Simulation summary

We ran HSE06@PBE on beta-Ge3N4 (P6_3/m) and found that its calculated VBM–CBM gap is 3.6 eV.

We ran DFT-LDA on A15-type V3Ge (lattice parameters set to V3Si values) and found that its calculated VBM–CBM gap is 0.0 eV. Experiment gives unstrained V3Ge (A15, Pm-3n) a band gap of 0 eV (a metal, no gap).

We ran HSE06@PBE on a sheet of AlBSb2 and found that its calculated VBM–CBM gap is 1.4 eV.

When monoclinic MgHfTa2O8 (magnesium hafnium tantalum oxide) (P2) is calculated with HSE, the calculated VBM–CBM gap is 5.6 eV.

When monoclinic AlGaAs2 (aluminum gallium arsenide) (Cm) is calculated with r²SCAN0, the calculated VBM–CBM gap is 2.5 eV.

When trigonal Ga3 In1 S3 Se1 (P3m1) ((0001)-plane biaxial strain: +0.8%) is calculated with HSE06@PBE, the calculated VBM–CBM gap is 1.7 eV.

When rhombohedral Br1 Sb1 Zn2 (R3m) is calculated with DFT-LDA, the calculated VBM–CBM gap is 0.0 eV.

When orthorhombic PbBi2ZrO6 (lead bismuth zirconium oxide) (Pmm2) is calculated with GGA-PBEsol, the calculated VBM–CBM gap is 0.8 eV.

We ran GGA-PBE on orthorhombic Ge1 Hf1 Te4 (Cmc2_1) and found that its calculated VBM–CBM gap is 0.5 eV. Experiment gives it a band gap of 0.6 eV (UV-vis-NIR absorption).

We ran GW (G0W0 from PBE) on trigonal Al4 S1 Se3 (P3m1) ((0001)-plane biaxial strain: +0.8%) and found that its calculated VBM–CBM gap is 2.1 eV.

When orthorhombic Au1 I1 Te2 (Pmma) ((010)-plane biaxial strain: -1.5%) is calculated with GGA-PBEsol, the calculated VBM–CBM gap is 0.0 eV.

We ran GW (G0W0 from PBE) on trigonal C5 Si4 Sn1 (P3m1) ((0001)-plane biaxial strain: -0.8%) and found that its calculated VBM–CBM gap is 1.2 eV.